When sodium lithium actinium phosphide (NaLi₂AcP₂) in No. 164 is calculated with PET-OMat-S (machine-learned potential), the Hill shear modulus is 39.84 GPa, the polycrystalline Young's modulus (Hill) is 93.69 GPa, the elastic stiffness constant C11 is 105.8 GPa, the elastic stiffness constant C12 is 23.74 GPa, the elastic stiffness constant C13 is 23.01 GPa and the elastic stiffness constant C33 is 84.63 GPa.
When TeP2O6F2 in P-3 is calculated with SevenNet-l3i5+D3(BJ) (machine-learned potential), the Hill shear modulus is 16.57 GPa, the polycrystalline Young's modulus (Hill) is 39.95 GPa, the elastic stiffness constant C11 is 54.10 GPa, the elastic stiffness constant C12 is 6.04 GPa, the elastic stiffness constant C13 is 13.39 GPa and the elastic stiffness constant C33 is 32.46 GPa.
We ran MACE-MPA-0 (machine-learned potential) on Mn3CoIr2Si6 in C2/m and found that its Hill shear modulus is 72.05 GPa, its polycrystalline Young's modulus (Hill) is 196.7 GPa, its highest zone-center phonon frequency of the computed cell is 342.3 cm⁻¹, its ΔH_mix relative to MnCoSi₂ (P4/mmm) and MnIrSi₂ (P4/mmm) is 2.945 meV atom⁻¹, its Voigt-Reuss-Hill Poisson ratio ν_VRH is 0.365 and its isotropic aggregate VP is 5.993 km s⁻¹.
When magnesium silver indium sulfide (Mg₂AgInS₄) in No. 8 is calculated with DFT-r2SCAN, the Hill shear modulus is 17.39 GPa, the polycrystalline Young's modulus (Hill) is 47.28 GPa, the Voigt-Reuss-Hill Poisson ratio ν_VRH is 0.359, the isotropic aggregate VP is 4.739 km s⁻¹, the speed of sound (shear waves, polycrystal) is 2.220 km s⁻¹ and the Debye temperature (elastic) is 259.8 K.
We ran PET-OMAD-S (machine-learned potential) on In5AlAs4Sb2 in Pm and found that its Hill shear modulus is 23.65 GPa, its polycrystalline Young's modulus (Hill) is 61.37 GPa, its highest zone-center phonon frequency of the computed cell is 335.8 cm⁻¹, its Voigt-Reuss-Hill Poisson ratio ν_VRH is 0.297, its hardness (Vickers, empirical estimate) is 3.572 GPa and its isotropic aggregate VP is 3.899 km s⁻¹.
When Cu₄Sn₃Bi intermetallic in No. 25 is calculated with SevenNet-l3i5 (machine-learned potential), the Hill shear modulus is 19.45 GPa, the polycrystalline Young's modulus (Hill) is 53.65 GPa and the Voigt-Reuss-Hill Poisson ratio ν_VRH is 0.379.
We ran DFT-r2SCAN on barium uranium manganese sulfide (Ba₂UMnS₆) in No. 225 and found that its Hill shear modulus is 29.35 GPa, its polycrystalline Young's modulus (Hill) is 76.02 GPa, its elastic stiffness constant C11 is 108.2 GPa, its elastic stiffness constant C12 is 38.55 GPa, its elastic stiffness constant C44 is 26.19 GPa and its highest zone-center phonon frequency of the computed cell is 389.6 cm⁻¹.
When Gd2S3-type scandium oxide is calculated with MACE-MPA-0 (machine-learned potential), the Hill shear modulus is 62.66 GPa, the polycrystalline Young's modulus (Hill) is 163.2 GPa, the Voigt-Reuss-Hill Poisson ratio ν_VRH is 0.302, the isotropic aggregate VP is 7.173 km s⁻¹, the speed of sound (shear waves, polycrystal) is 3.821 km s⁻¹ and the Debye temperature (elastic) is 577.3 K. As measured, Sc2O3 (Ia-3) has a Young's modulus of 229 GPa (powder, sonic resonance), a Poisson's ratio of 0.288 (polycrystal, 99.8% dense, ultrasonic pulse-echo), a longitudinal speed of sound of 8.8 km/s (at room temperature, by ultrasonic pulse-echo, on a polycrystal) and a transverse speed of sound of 4.8 km/s (at room temperature, by ultrasonic pulse-echo, on a polycrystal). As measured, Sc2O3 (cubic, Ia-3) has a shear modulus of 90 GPa (293 K).